Calculated properties

Q: What does DFT (PBE) give for a neutral Sn interstitial (Sn_i) in C4 Si3 Sn1 (No. 215) (32-atom cell)?
A: The largest host-atom relaxation distance is 1.758 Å.

Task: estimate the DFT (PBEsol) result for Ag3 P1 S4(100) (No. 31) (11.3 Å film).
Answer: electron affinity χ 3.9 eV

Q: What does DFT (PBEsol) give for body-centered cubic Ta?
A: The atomic volume is 18 A^3/atom.
In experiments on Ta (Im-3m), the volume is 18.01 Å³/atom (diffraction).

Q: What does rev-vdW-DF2 give for Te substituting for I (Te_I) in paraelectric SbSI (1 in 8)?
A: The calculated max. energy gap near EF is 1.000 eV and the calculated occupied-unoccupied gap is 0.036 eV.
As measured, undoped SbSI (Pnma) has a band gap of 1.88 eV.

Q: What does DFT (PBE) give for Bi substituting for Si (Bi_Si) (site 4 of 7) in C8 Si7 Sn1 (No. 8) (14.3% Bi) (remark: doubtful)?
A: The net spin magnetization integrated over the cell is 0.425 μ_B and the largest local magnetic moment (spin contribution) is 0.052 μ_B.

Q: What does DFT (PBEsol) give for wolframite-type MgWO4(001) (No. 13) (7.4 Å film)?
A: The calculated lowest direct band-gap energy E_dir is 2.899 eV.
In experiments on bulk MgWO4 (wolframite, monoclinic, P2/c), the band gap is 4.06 eV.

Task: estimate the HSE06@PBE result for a neutral Cl interstitial (Cl_i) in Cl2 Cs1 I1 (No. 166) (32-atom cell) (remark: doubtful).
Answer: calculated max. energy gap near EF 1.341 eV

Task: estimate the DFT (PBEsol) result for Ag3 Cu1 I4 (No. 215).
Answer: formation enthalpy -0.3 eV atom⁻¹